DFT results

Within GGA-PBEsol, In4CO4 (Cmc21) is found to have a formation energy of -0.93 eV/atom. Within GGA-PBEsol, monoclinic Bi1 Hg1 P1 Sr2 (P21/m) is found to have a shear modulus (Hill average) of 16.42 GPa, a Young's modulus (Hill average) of 41.90 GPa, a Poisson's ratio (Hill average) of 0.276, a longitudinal speed of sound in a polycrystal of 2.869 km/s, a transverse speed of sound in a polycrystal of 1.595 km/s and an elastic Debye temperature of 167.1 K. When MgF2 (P42/mnm) is measured, the volume is 10.88 Å³/atom (diffraction). rutile MgF2 was studied in PBEsol+D3, where its volume equals 10.8 Å³/atom. tetragonal B4 In1 N5 (I-4) was studied in SevenNet-l3i5 (machine-learned potential), where its elastic constant C44 equals 170.3 GPa, its Poisson's ratio (Hill average) equals 0.263, its longitudinal speed of sound in a polycrystal equals 9.389 km/s, its transverse speed of sound in a polycrystal equals 5.326 km/s and its elastic Debye temperature equals 902.6 K. Within PET-MAD-S 1.6 (machine-learned potential), SrGeF6 (R-3m) is found to have a volume of 12.4 Å³/atom. rhombohedral Ge3 N8 Si3 (R3) (-3% uniaxial strain along [0001]) was studied in G0W0+BSE, where its refractive index at 589 nm with excitons equals 2.166. Within r²SCAN, orthorhombic Hf1 Se1 Te3 (Ama2) is found to have a density of states within about 0.2 eV of the Fermi level of 0.129 states/eV per atom, a shear modulus (Hill average) of 24.73 GPa, a Young's modulus (Hill average) of 59.00 GPa, a Poisson's ratio (Hill average) of 0.193, a longitudinal speed of sound in a polycrystal of 3.055 km/s and a transverse speed of sound in a polycrystal of 1.885 km/s. Within r²SCAN, LiBC4N4 (P-43m) is found to have an electron effective mass of 2.38 m_e. wurtzstannite Cu2ZnSiSe4 (at 2 GPa) was studied in r²SCAN, where its onset of strong absorption (10 per μm) equals 2.657 eV, its reflectance at 589 nm equals 27.15 %, its refractive index at 589 nm equals 3.160, its extinction coefficient at 589 nm equals 0.211, its refractive index at 193 nm equals 2.393 and its extinction coefficient at 193 nm equals 1.972. rhombohedral Mn1 N2 Si1 (R-3m) (on the lattice of MnCN2) was studied in r²SCAN, where its density of states within about 0.4 eV of the Fermi level equals 0.249 states/eV per atom and its largest spin moment on one atom equals 3.617 μB. Within MACE-MPA-0 (machine-learned potential), Mn2B (I4/mcm) (+3% biaxial strain in the (001) plane) is found to have an energy relative to the unstrained cell of 19.35 meV/atom and a mean in-plane stress, positive in tension of 11.15 GPa. As measured, unstrained SiC (α, wurtzite, P63mc) has an electron mass of 0.6 m_e. Within GFN1-xTB (tight binding), 36H-SiC (+3% uniaxial strain along [0001]) is found to have an electron effective mass of 0.76 m_e.